Calculated properties

1. Al<sub>4</sub>ZnMgO<sub>8</sub> [F-43m, No. 216]: PBEsol calculated minimum direct energy gap 4.421 eV
2. ZnSiO3 [R32], -1% biaxial strain in the (0001) plane: rigid-ion Morse (force field) V/N 8.8 A^3/atom; vs observed: unstrained ZnSiO3 (C2/c): volume 11.05 Å³/atom (diffraction)
3. Ta<sub>2</sub>SrBaO<sub>6</sub> [P4/mmm, No. 123]: PBEsol V/N 13.2 A^3/atom
4. Ag5PS4I2 [Amm2], -1% biaxial strain in the (001) plane: HSE06@PBE calculated minimum direct energy gap 2.446 eV
5. ZrCl<sub>4</sub> [P2/c, No. 13], pressurized to 6 GPa: PBE+D3(BJ) (remark: doubtful) reciprocal of the direction-averaged inverse hole effective mass 1.158 mₑ
6. GaInO<sub>3</sub> [R3c, No. 161], biaxially strained by +1.5% in the (11-20) plane: GLLB-SC (remark: doubtful) reciprocal of the direction-averaged inverse hole effective mass 1.676 mₑ
7. MgO [Fm-3m, No. 225]: r2SCAN (remark: doubtful: it includes the strain energy of another functional's geometry) enthalpy of formation -3.04 eV/atom; vs observed: formation enthalpy -143.84 kcal/mol (fcc, 298 K)
8. AlGaInN<sub>3</sub> [Cc, No. 9]: PET-OMAD-S (machine-learned potential) bulk modulus B<sub>0</sub> 168 GPa
9. ZrHf<sub>3</sub>O<sub>8</sub> [Amm2, No. 38]: PBE unit-cell edge length a 3.598 Å, unit cell dimension b 7.192 Å, cell length c 10.48 Å, density ρ 9.239 g/cm^3, nearest-neighbor distance averaged over all atoms 2.066 Å, shortest O nearest-neighbour distance 2.062 Å
10. TaNbP2 [Cm]: PET-MAD-S 1.6 (machine-learned potential) modulus of rigidity (Hill average) 93.30 GPa, Young's modulus E in the Hill approximation 236.6 GPa
11. anatase (TiO<sub>2</sub>), pressurized to 4 GPa: GW (G₀W₀@PBE) calculated bandgap 3.57 eV; vs observed: TiO2 (anatase, I41/amd) at ambient pressure: band gap 3.2 eV
12. Pt<sub>2</sub>Ge<sub>3</sub> [P-3m1, No. 164]: WC near-Fermi-level density of states (DOS, window half-width ≈ 0.2 eV) 0.485 states/eV per atom
13. L10 FePt [P4/mmm]: EAM (force field) (remark: without LO-TO splitting) highest phonon wavenumber at q = 0 (without LO–TO splitting) 232 1/cm
14. In<sub>6</sub>ScLa [P4/mmm, No. 123]: SevenNet-l3i5 (machine-learned potential) lowest ω<sub>opt</sub>(Γ) (< 0 if imaginary) 47.03 1/cm
15. HfSnGe2O8 [I-4]: SevenNet-l3i5 (machine-learned potential) modulus of rigidity (Hill average) 63.97 GPa, Young's modulus E in the Hill approximation 172.9 GPa, C<sub>11</sub> 361.3 GPa, C<sub>12</sub> 169.3 GPa, C<sub>13</sub> 125.4 GPa, C<sub>33</sub> 238.2 GPa
16. SnTiBa<sub>2</sub>O<sub>6</sub> [P4/mmm, No. 123]: PBEsol calculated minimum direct energy gap 2.083 eV
17. Ca2PI [R-3m], +2.4% uniaxial strain along [11-20]: GLLB-SC reciprocal of the direction-averaged inverse hole effective mass 0.831 mₑ
18. HgI<sub>2</sub>, two-dimensional structure: PBEsol (remark: doubtful) reciprocal of the direction-averaged inverse hole effective mass 0.796 mₑ
19. InGa2As3 [Imm2]: PBE V/N 25.6 A^3/atom
20. TiSiC<sub>2</sub> [P3m1, No. 156]: optB88-vdW (remark: doubtful) electron band mass 1.10 mₑ
21. TiZrBa<sub>2</sub>O<sub>6</sub> [Fm-3m, No. 225], -1.5% strain along [111], no Poisson relaxation: r2SCAN (remark: doubtful) reciprocal of the direction-averaged inverse hole effective mass 1.243 mₑ
22. Cd<sub>2</sub>AsI [R3m, No. 160]: PBE+D3(BJ) lowest ω<sub>opt</sub>(Γ) (< 0 if imaginary) 28.52 1/cm
23. 1T-CrS<sub>2</sub>: r2SCAN net magnetization 0.71 μB per atom
24. ZnAgZrC<sub>2</sub> [I-4m2, No. 119], biaxially strained by -1.6% in the (001) plane: PBE V/N 18.8 A^3/atom